First-principles data

[DFT-LDA] monoclinic Mg2CaCl6 [C2/m, No. 12], ultrathin sheet, thickness of 2 layers: calculated bandgap energy = 5.10 eV
[HSEsol] rhombohedral GeCrTe3 [R-3, No. 148], ultrathin sheet, thickness of 2 layers: E_vac − E_CBM = 4.46 eV
[HSE06@PBE] monoclinic In5GaTe2Se4 [Cm, No. 8], ultrathin sheet, thickness of 2 layers: calculated min. direct gap = 1.435 eV
[PET-OMat-S (machine-learned potential)] monoclinic CuCrBr4 [P2/m, No. 10] (remark: doubtful: it includes the strain energy of another functional's geometry): E_f = -0.70 eV atom⁻¹
[r2SCAN meta-GGA] monoclinic TaAs2 [C2/m, No. 12], (1 0 0) facet, 16.2 Å thick layer: work function Φ = 5.03 eV
[GGA-PBEsol] Li2ZrWO6 [R3], Nb substituting for W, 1 in 4: calculated maximum gap around the Fermi energy = 3.053 eV, calculated energy gap between occupied and unoccupied states = 0.000 eV
[PBE+D3(BJ)] trigonal HfZrSnSe6 [P3m1, No. 156], selenium-site bromine (Br_{Se}) (site 1 of 6), sublattice concentration 1/24: energy of substitution = -0.53 eV
[GGA-PBE] tetragonal InPb4Te5 [I4/mmm, No. 139] (remark: doubtful: it includes the strain energy of another functional's geometry): E_f = -0.36 eV atom⁻¹
[GGA-PBEsol] Cs2SnBrClI4 [I4mm]: density ρ = 4.620 g/cc, mean distance to the closest neighbouring atom = 2.999 Å, a-axis length = 8.052 Å, c = 11.17 Å, ⟨dNN⟩ for Br = 2.653 Å, ⟨dNN⟩ for Cl = 2.478 Å
[DFT-LDA] cubic C [Fd-3m, No. 227], (1 1 1) facet, hydrogen-terminated film, 4.1 Å thick: E_vac − E_CBM = 1.31 eV
[revPBE] cubic Mn [Fm-3m, No. 225], (1 1 1) facet, 10.1 Å thick layer (remark: doubtful): work function Φ = 4.95 eV [experimental value: Mn (I-43m): work function 4.1 eV (photoelectric)]
[PBE+D3(BJ)] CdI2-type HfS2: reciprocal of the direction-averaged inverse hole effective mass = 0.656 m₀
[GLLB-SC] orthorhombic LiGaS2 [Pmn21, No. 31]: calculated maximum gap around the Fermi energy = 2.993 eV, calculated energy gap between occupied and unoccupied states = 2.993 eV [experimental value: LiGaS2 (Pna21): band gap 4.15 eV]
[GGA-PBE] tetragonal LiAgF2 [I-42d, No. 122], (1 1 0) facet, 3.7 Å thick layer: ionization energy = 6.39 eV
[GGA-PBE] rhombohedral Mg4Zn3O7 [R3m, No. 160], zinc-site gallium (Ga_{Zn}) (site 2 of 3), 11.1% Ga-doped: calculated maximum gap around the Fermi energy = 1.767 eV, calculated energy gap between occupied and unoccupied states = 0.000 eV
[PBE+D3(BJ)] rhombohedral TlGaSeTe [R3m, No. 160], ultrathin sheet, thickness of 2 layers (remark: doubtful): work function Φ = 4.77 eV
[GGA-PBE] tetragonal HfSiS [P4/nmm, No. 129], neutral silicon self-interstitial (Si_{i}), referenced to the elemental phases, 24 atoms per supercell, biaxial ε∥ = -1% in (001) (remark: doubtful: it includes the strain energy of another functional's geometry): energy of formation = 5.98 eV
[PBE0@PBE] HgZnF4 [Cmmm], (100) surface, 14.0 Å film: calculated bandgap energy = 4.31 eV
[SevenNet-l3i5 (machine-learned potential)] hexagonal LaZn5 [P6/mmm, No. 191]: E_f = -0.32 eV atom⁻¹ [experimental value: formation enthalpy -188 kJ/mol (give or take 0.039, at 298 K, by solution calorimetry in tin)]
[Stillinger-Weber (force field)] trigonal CdZnSSe [P3m1, No. 156], (11-20) facet, 8.1 Å thick layer: surface formation energy = 0.93 J/m2
[GGA-PBEsol] NaOH [Pbcm], Cd substituting for Na, 1 in 8: a-axis length = 3.128 Å, length of lattice vector b = 6.209 Å, c = 6.308 Å, doped-site bond distance d_avg, averaged over the 12 nearest neighbours = 2.615 Å, relative change in volume per atom = 7.254 %
[GGA-PBEsol] monoclinic W3GeSi5 [Cm, No. 8], silicon-site gallium (Ga_{Si}) (site 5 of 5), sublattice concentration 1/15: energy of substitution = 0.58 eV
[GGA-PBEsol] monoclinic Ge7C [C2/m, No. 12], neutral vacant germanium site (Va_{Ge}) (site 1 of 5), C-rich environment, 32 atoms per supercell: energy of formation = 1.98 eV
[GGA-PBE] rhombohedral Bi3As5 [R3m, No. 160]: calculated energy gap between occupied and unoccupied states = 0.000 eV
[PBEsol+D3(BJ)] rhombohedral Bi2Te2Se [R-3m, No. 166], (0001) biaxial strain ε∥ = -1%, ordered-cell indexing: calculated energy gap between occupied and unoccupied states = 0.120 eV
[GGA-PBEsol] Ge4Si [I-4m2], Mn substituting for Si, 1 in 6: total spin moment per cell = 3 Bohr magnetons, maximum site-projected spin moment = 3.043 Bohr magnetons
[GGA-PBEsol] LaLuY2O6 [Cm] (remark: doubtful): conduction-band effective mass = 1.11 m₀
[PET-OMat-S (machine-learned potential)] trigonal CoCuSn2 [P-3m1, No. 164], (10-10) facet, 10.3 Å thick layer: surface formation energy = 0.93 J/m2
[PET-OMAD-S (machine-learned potential)] cubic TiSi [Fm-3m, No. 225], (1 1 0) facet, 7.1 Å thick layer: surface formation energy = 2.08 J/m2
[r2SCAN meta-GGA] hexagonal ThRhGa [P-62m, No. 189]: a-axis length = 7.182 Å, c = 4.093 Å [experimental value: a = 7.214, c = 4.044 Å (Fe2P type)]
[GGA-PBE] rhombohedral HfZrRu2Sb2 [R3m, No. 160] (remark: doubtful: it includes the strain energy of another functional's geometry): E_f = -0.47 eV atom⁻¹
[PET-OMat-S (machine-learned potential)] HfTaSi [Amm2]: E_f = -0.31 eV atom⁻¹